Computed values

MgHg4Zn2Te7 (space group Imm2) was studied in PBEsol+D3, where its theoretical E_g equals 0.20 eV.

ErTl3 (space group Pm-3m) was studied in r²SCAN, where its V/N equals 26.9 Å³/atom. When ErTl3 (Pm-3m) is measured, the volume is 25.32 Å³/atom (diffraction).

Within MS2, LiTiSn2O6 (space group I4/m) is found to have a D(E) averaged from about 0.2 eV below to about 0.2 eV above E_F of 0.236 states/eV per atom.

Cs2NaVClF5 (space group I4mm) (ferromagnetic order) was studied in r²SCAN, where its largest single-site spin moment (m_max) equals 1.853 μ_B.